Calculated properties

Ba2 Cl1 N1 [R-3m] | PET-OMat-S+D3(BJ) (machine-learned potential) | isotropic average of the lattice thermal conductivity tensor at room temperature 1.594 W/(m·K) | lattice thermal conductivity perpendicular to the c axis at room temperature 1.803 W/(m·K) | c-axis phonon thermal conductivity κ_ph at room temperature 1.176 W/(m·K) | isotopically pure lattice thermal conductivity κ_pure at room temperature, averaged over x, y and z 1.598 W/(m·K)
Ag3 Nb1 Se4 [P-43m] | PET-OMat-S (machine-learned potential) | V/N 30.4 Å^3/atom
Li2 Nb5 O16 Ta1 [P1] | r2SCAN+D3(BJ) | average high-frequency dielectric constant 5.138 | orientationally averaged refractive index in the long-wavelength limit 2.267
Ag1 Al8 Ti2 [P4/mmm] | DFT (r2SCAN) | formation energy from the elements -0.24 eV per atom
Ge1 Pd4 [P2/m] | DFT (r2SCAN) | mean density of states in a window of roughly ±0.4 eV centred on E_F 0.447 states/eV per atom | highest Γ-point phonon frequency of the simulation cell 257.7 cm⁻¹
AgTaS3 [Cmcm] | DFT-PBEsol | bulk elastic modulus 97 GPa
In2 N6 Sc3 Y1 [P2/m] | HISS | computed smallest direct gap 2.510 eV
Al7P4As3 [R3] | DFT-PBEsol | ε(0) 11.0
Cr1 Mo2 O6 V1 [R3], under 8 GPa | HSE12s | computed bandgap 0.00 eV
Al2 B1 Ga1 N4 [I-42m], biaxially strained by -1% in the (001) plane | HSE06+BSE | n at 589 nm including e–h interaction 2.287
AlSbSiS [P3m1] | r2SCAN0 | computed smallest direct gap 2.380 eV
Cu3Au-type VIr3 | DFT (LDA) | V/N 13.4 Å^3/atom [measured: volume = 13.85 Å³/atom (diffraction)]
Ag1 Al2 Au1 O4 [P-6m2], SL with (m, n) = (1, 1) | LAK | average electron effective mass 0.54 m_e
Cd2 Hg3 S1 Te4 [Cm] | Stillinger-Weber (force field) | modulus of rigidity (Hill average) 17.54 GPa | isotropic Young's modulus in the Voigt–Reuss–Hill (VRH) scheme 46.75 GPa | Hill-averaged Poisson ratio 0.333 | longitudinal sound velocity v_l (polycrystalline) 3.129 km s⁻¹ | aggregate shear-wave velocity V_S 1.566 km s⁻¹ | θ_D from elastic constants 165.1 K
Bi1 Cr1 F6 [R-3] | r2SCAN50 | largest local spin magnetic moment μ_spin 2.614 Bohr magnetons
Rh1 Ru2 [C2/c] | r2SCAN+rVV10 | mean density of states in a window of roughly ±0.2 eV centred on E_F 0.838 states/eV per atom